Simulation summary

| crystal | symmetry | system | method | remark | result | experiment |
|---|---|---|---|---|---|---|
| WZn | P21/m, monoclinic | - | r2SCAN-L | - | density of states within about 0.2 eV of the Fermi energy 0.314 states/eV per atom | - |
| Ti2GaN | R-3m, rhombohedral | - | r2SCAN meta-GGA | - | resistivity ρ at 300 K 23.8 μΩ-cm | - |
| CdSiTeO6 | P312, trigonal | - | DFT (PBEsol) | without LO-TO splitting | maximum zone-center phonon frequency (no LO-TO splitting) 719 1/cm | - |
| MoZr2Se3Te3 | Cm, monoclinic | - | rVV10 | not the ground state | magnetic moment 0.22 μ_B/atom | - |
| ScGaN2 | R-3m, rhombohedral | +1% uniaxial strain along [0001] | PET-OMat-S+D3(BJ) (machine-learned potential) | - | direction-averaged lattice contribution to the thermal conductivity at 300 K 9.811 W/m·K; phonon thermal conductivity perpendicular to the c-axis at 300 K 10.50 W/m·K; c-axis component of the lattice thermal conductivity tensor at 300 K 8.428 W/m·K; directionally averaged lattice thermal conductivity at 300 K without isotope scattering 9.856 W/m·K | - |
| InAl3P4 | P3m1, trigonal | +2.25% shear strain between [0001] and [1-100] | HSE06 hybrid DFT | - | calculated minimum vertical band gap 2.480 eV | - |
| TiRuTe | F-43m | - | BLYP | - | atomic volume 20.3 Å3/atom | - |
| Nb8Tl | Fmmm, orthorhombic | - | r2SCAN meta-GGA | - | atomic volume 18.5 Å3/atom | - |
| calcite-type GaBO3 | R-3c, rhombohedral | - | PET-OMAD-S (machine-learned potential) | - | C44 74.80 GPa; max. Γ phonon freq. (computed cell) 1224 1/cm; isotropic Poisson ratio (VRH) 0.275; polycrystalline longitudinal elastic wave velocity vl 8.243 km/s; transverse acoustic velocity vT in polycrystalline form 4.593 km/s; θD^el 742.8 K | - |
| K2NaNbSe4 | I-42m, tetragonal | - | PBEsol+DMFT | - | max. long-lived d moment (PM state) 0.063 Bohr magnetons; largest instantaneous d-electron local moment 1.661 Bohr magnetons | - |
| YRhCoP2 | I-4m2 | on the lattice of CaRhCoP2 | PBEsol+DMFT | - | max. long-lived d moment (PM state) 0.550 Bohr magnetons; largest instantaneous d-electron local moment 1.448 Bohr magnetons; m*/m_band 1.718 | - |
| WMoNiAl | F-43m | on the lattice of TaMoNiAl | DFT (PBEsol) | without LO-TO splitting | maximum zone-center phonon frequency (no LO-TO splitting) 297 1/cm | - |
| MgTi2Pt2 | Immm, orthorhombic | - | DFT (PBEsol) | - | direction-averaged resistivity scaling figure of merit (ρ0λ) 14.50 10⁻¹⁶ Ω m²; isotropic Poisson ratio (VRH) 0.361; polycrystalline longitudinal elastic wave velocity vl 4.593 km/s; transverse acoustic velocity vT in polycrystalline form 2.139 km/s; θD^el 281.4 K | - |
| MgCdO2 | R3m, rhombohedral | - | LAK | - | atomic volume 14.4 Å3/atom | - |
| MoSi2-type Ti2Pd | - | - | r2SCAN meta-GGA | - | atomic volume 15.9 Å3/atom | volume 16.00 Å³/atom (diffraction) |
| TaW2MoCo2 | Fmm2, orthorhombic | - | DFT (PBEsol) | - | polycrystalline longitudinal elastic wave velocity vl 5.632 km/s; transverse acoustic velocity vT in polycrystalline form 3.032 km/s; θD^el 417.6 K | - |